First-principles data

Calculations on Ba6S8Sn (space group Fm-3m) with SCAN yield a calculated band gap of 1.2 eV.

With PBEsol, we obtain for Mo4Nb2Ta (space group R3m) a resistivity at 300 K of 6 μΩ cm.

With r2SCAN+SOC, we obtain for AgBaGe3 (space group Fmm2) a calculated band gap of 0.0 eV.

Calculations on BeCu2GeSe4 (space group I-42m) with HSE06 yield a calculated smallest direct gap of 0.801 eV.

Calculations on SrCaO2 (space group I41/amd) (-3% uniaxial strain along [110]) with PBEsol yield an energy relative to the unstrained cell of 7.096 meV/atom and a uniaxial stress, positive in tension of -5.021 GPa.

Calculations on MgNb2Ni3 (space group P4/mmm) (ε_biax = +0.8% in the (001) plane) with HSEsol yield a volume of 14 Å³ per atom.

With PBEsol, we obtain for BeOsSi (space group I4mm) an elastic constant C13 of 123.8 GPa, an elastic constant C33 of 581.0 GPa, an elastic constant C44 of 220.4 GPa, a Poisson's ratio (Hill average) of 0.189, a longitudinal speed of sound in a polycrystal of 6.869 km/s and a transverse speed of sound in a polycrystal of 4.253 km/s.

With PBEsol, we obtain for Hf2CrN3 (space group Immm) (-0.75% biaxial strain in the (001) plane) a density of states within about 0.2 eV of the Fermi level of 0.304 states/eV per atom, a spin polarisation near the Fermi level of -23.72 %, a largest spin moment on one atom of 2.094 μB, an energy relative to the unstrained cell of 1.850 meV/atom and a mean in-plane stress, positive in tension of -3.898 GPa.

With PBEsol, we obtain for BrCl3Li4 (space group Pm-3m) (ε_biax = +1.2% in the (001) plane) (remark: without LO-TO splitting) a top optical phonon of 320 cm⁻¹.

Calculations on CuInSn (space group R-3m) with GAM yield a density of states within about 0.2 eV of the Fermi level of 0.414 states/eV per atom.

Calculations on vacancy-ordered layered perovskite Bi2Br9Cs3 (ε_biax = -3% in the (0001) plane) with PBEsol yield a volume of 37 Å³ per atom. In experiments on unstrained Bi2Br9Cs3 (P-3m1), the volume is 38.79 Å³/atom (diffraction).

With HSE06, we obtain for Ba2FeO3 (space group Immm) (remark: doubtful) a lowest optical phonon at the zone centre (negative if imaginary) of 75.12 cm⁻¹.

With PBEsol, we obtain for MoRu2 (space group C2/c) (at the lattice parameters of MoNi2) a resistivity at 300 K of 10 μΩ cm.

Calculations on Hf3ZrC2N2 (space group P-6m2) with r2SCAN+rVV10 yield a density of states within about 0.2 eV of the Fermi level of 0.232 states/eV per atom.

With PET-MAD-S 1.6 (machine-learned potential), we obtain for As2In5PSb2 (space group C2/m) ([001], [010] shear strain component = +6.75%) (remark: without LO-TO splitting) a top optical phonon of 218 cm⁻¹.

With HSE03+SOC, we obtain for Ba2CuIr (space group R3m) (pressurized to 2 GPa) a calculated band gap of 0.0 eV.

Calculations on Au2GeTe4Zn (space group I-42m) with r²SCAN yield a density of states within about 0.2 eV of the Fermi level of 0.144 states/eV per atom.

Calculations on Al2PdRu (space group Fm-3m) with optB88-vdW (remark: doubtful) yield a mean Fermi velocity of 5.180 10⁵ m/s.

Calculations on As3Ca (space group C2/m) with r2SCAN+rVV10+SOC (remark: doubtful: it includes the strain energy of another functional's geometry) yield an energy of formation of -0.7 eV per atom.

With r²SCAN, we obtain for ZnInGaZrN4 (space group Pm) a mean electron mass of 0.22 electron masses.

Calculations on Co2GaRu (space group Fm-3m) with WC yield a density of states within about 0.2 eV of the Fermi level of 0.740 states/eV per atom, a mean Fermi velocity of 3.227 10⁵ m/s, a spin polarisation near the Fermi level of -24.31 % and a largest spin moment on one atom of 1.490 μB.

With r²SCAN, we obtain for HfMoN2 (space group P-6m2) a lattice constant a of 3.619 Å, a lattice constant c of 4.441 Å, a density of 9.970 g/cm³, a mean distance to the nearest neighbour of 2.090 Å and a mean distance from Mo to its 5 nearest neighbours of 2.142 Å.

Calculations on N2TaY (space group P6_3/mmc) with WC yield a density of states within about 0.2 eV of the Fermi level of 0.036 states/eV per atom.

Calculations on CdHg3SSe2Te (space group Amm2) with Stillinger-Weber (force field) yield a lowest optical phonon at the zone centre (negative if imaginary) of 48.32 cm⁻¹.

Calculations on Cd3Zr (space group P4/mmm) with r²SCAN yield a calculated band gap of 0.0 eV.

Calculations on Cd3S3TeZn (space group Pm) with r²SCAN yield an energy of formation of -0.8 eV per atom.

With r²SCAN, we obtain for IrPt3 (space group P4/mmm) an elastic constant C33 of 377.1 GPa, an elastic constant C44 of 103.4 GPa, a Poisson's ratio (Hill average) of 0.368, a longitudinal speed of sound in a polycrystal of 4.365 km/s, a transverse speed of sound in a polycrystal of 1.995 km/s and an elastic Debye temperature of 270.9 K.

Calculations on Hf2Nb3Pt (space group R-3m) with HSE06 (remark: without LO-TO splitting) yield a top optical phonon of 291 cm⁻¹.

With HSE06, we obtain for Ni2O4Si (space group Fd-3m) (ε_biax = +1.5% in the (111) plane) a net moment of 0.6 μB per atom.

Calculations on stannite-type CdCu2SnTe4 with evGW@r2SCAN yield a calculated smallest direct gap of 0.291 eV.

With r2SCAN+rVV10, we obtain for Ti2SSeTe2 (space group P3m1) a volume of 24 Å³ per atom.

Calculations on CdHg4Se2Te3 (space group R3m) with HSE06 yield a calculated band gap of 0.0 eV.